Crystal  Space group  System  Functional  Result  lab value
rhombohedral Co-Ag-Cu compound Co3Ag3Cu2  R3m, no. 160  -  PET-OMat-S (machine-learned potential)  elastic stiffness coefficient c44 28.82 GPa; Voigt-Reuss-Hill Poisson ratio ν_VRH 0.356  -
monoclinic Cd5S8Se2Zn5  Cm, no. 8  -  DFT (PBEsol)  calculated largest energy gap near the Fermi level 1.091 eV; calculated energy separation between the highest filled and lowest empty states 1.091 eV  -
rhombohedral calcium copper silicide (CaCu2Si)  R-3m, no. 166  (10-10) surface plane, 5.9 Å thick film  r2SCAN meta-GGA  average nearest-neighbour interatomic distance 2.457 Å; height difference between the highest and lowest nuclei in the film 4.838 Å; minimum interatomic distance 2.273 Å  -
ScCo2NiC  P4/mmm  neutral C vacancy, 30-atom cell  HSEsol  N(E) within ~0.4 eV of E_F 0.288 states/eV per atom  -
monoclinic La-Co-Sn compound La3Co2Sn7  P2/m, no. 10  -  r2SCAN+rVV10  N(E) within ~0.4 eV of E_F 0.606 states/eV per atom  -
rhombohedral magnesium orthovanadate  R-3m, no. 166  phosphorus atom occupying an oxygen lattice site (P_O) (3-fold site), on 1 of 32 sublattice sites  DFT-LDA  net spin magnetic moment per cell 1 μ_B; largest local magnetic moment (spin contribution) 0.588 μ_B  -
wolframite-type scandium niobate  P2/c, no. 13  aluminum atom occupying a scandium lattice site (Al_Sc), on 1 of 4 sublattice sites  HISS  calculated largest energy gap near the Fermi level 5.995 eV; calculated energy separation between the highest filled and lowest empty states 5.995 eV  ScNbO4 (P2/c): optical gap = 4.8 eV (from a fit with excitons, not a Tauc plot, at room temperature, by diffuse reflectance, on a powder)
V7Al  R-3m  Ga substituting for Al, 1 in 4  DFT-LDA  N(E) within ~0.4 eV of E_F 1.328 states/eV per atom  -
Zn5S4Se  I-4m2  -  HSE06 hybrid DFT  calculated minimum direct band gap 3.097 eV  -
MgGeO3  -  (110) film, about 8 Å thick  HISS  electron affinity (EA) 3.51 eV  -
monoclinic MoReS3Te  Pm, no. 6  -  HSEsol  N(E) within ~0.4 eV of E_F 0.311 states/eV per atom  -
trigonal scandium indium tungsten oxide (ScInW2O8)  P-3m1, no. 164  molybdenum atom occupying a tungsten lattice site (Mo_W), 25% Mo substitution  HSE06 hybrid DFT  cell length a 5.836 Å; c 7.566 Å; avg. dopant–NN distance (4 neighbors) 1.755 Å; relative change in volume per atom -0.291 %  -